HSE06 run on cubic ordered NaBr0.75Cl0.25 [Pm-3m], at 1 gigapascals finished: calculated electronic band gap = 5.65 eV
HSE06@PBE run on monoclinic Ba2BiTaO6 [C2/m] finished: calculated electronic band gap = 3.68 eV [observed: Ba2BiTaO6 (R-3): band gap = 3.2 eV (film, 40 nm, optical absorption)]
PBE run on WTe2, nanosheet, biaxially strained in plane by -1% finished: calculated electronic band gap = 1.25 eV
PBEsol run on rhombohedral Hf3Si3N8 [R3] finished: calculated electronic band gap = 2.77 eV
PBEsol+U run on tetragonal LiLaV2O7 [I-4m2], +3% strain along the [110] axis, no transverse cell relaxation finished: calculated electronic band gap = 0.69 eV
GW (G₀W₀@PBE) run on zinc blende Si0.5Ge0.5 finished: calculated electronic band gap = 1.01 eV [observed: Si0.5Ge0.5 (alloy, amorphous): optical gap = 1.45 eV (film, hydrogenated a-Si,Ge:H, about 50 at.% Ge, glow discharge, Tauc plot)]
HSE06 run on BiSbSe3, sheet, +2.4% biaxial strain in its plane finished: calculated electronic band gap = 0.94 eV
PBEsol run on cubic Re3CuZn4 [Im-3m], in the unit cell of Mn3CuZn4 finished: calculated electronic band gap = 0.00 eV
PBE0 run on hexagonal LiRuN [P63mc], +0.8% isotropic strain within the (0001) plane finished: calculated electronic band gap = 1.32 eV
PBE run on cubic ordered Ge0.5Si0.5O2 [F-43m] finished: calculated electronic band gap = 4.30 eV
r2SCAN+D4 run on trigonal Te [P3221], +1% strain along the [1-100] axis, no transverse cell relaxation finished: calculated electronic band gap = 0.37 eV [observed: unstrained Te (P3121): band gap = 0.33 eV (298 K)]
vdW-DF run on orthorhombic TiVGe2Si2 [F222] finished: calculated electronic band gap = 0.00 eV